Task: estimate the GGA-PBEsol result for GeO2 in I41/amd (remark: without LO-TO splitting).
Answer: ω_max(Γ) 797 cm^-1
Experimentally, GeO2 (rutile-type, P42/mnm) has a highest zone-centre phonon of 873 cm⁻¹ (300 K, micro-Raman spectroscopy).

Q: What does r²SCAN give for 8H-ZnS in P63mc (+1.6% biaxial strain in the (11-20) plane) (remark: without LO-TO splitting)?
A: The ω_max(Γ) is 333 cm^-1.
In the lab, unstrained ZnS (F-43m) shows a highest zone-centre phonon of 277 cm⁻¹ (Raman scattering at room temperature).

Task: estimate the rVV10 result for triclinic AuBr3 in P-1, triclinic (remark: without LO-TO splitting).
Answer: ω_max(Γ) 225 cm^-1

Task: estimate the GGA-PBEsol result for Ag2VPO6 in C2/m (-2% biaxial strain in the (010) plane) (remark: without LO-TO splitting).
Answer: ω_max(Γ) 1048 cm^-1

Task: estimate the MACE-MPA-0 (machine-learned potential) result for HfTaAlC in P-6m2 (remark: without LO-TO splitting).
Answer: ω_max(Γ) 498 cm^-1

Q: What does r²SCAN give for rhombohedral In5N4P in R3m, rhombohedral (-2.25% strain along the [0001] axis, no transverse cell relaxation) (remark: without LO-TO splitting)?
A: The ω_max(Γ) is 586 cm^-1.

Task: estimate the GGA-PBEsol result for monoclinic CsNaIn2Br4 in P2/m, monoclinic (remark: without LO-TO splitting).
Answer: ω_max(Γ) 114 cm^-1

Q: What does SOGGA give for tetragonal ScPt2In in P4/mmm, tetragonal (remark: without LO-TO splitting)?
A: The ω_max(Γ) is 303 cm^-1.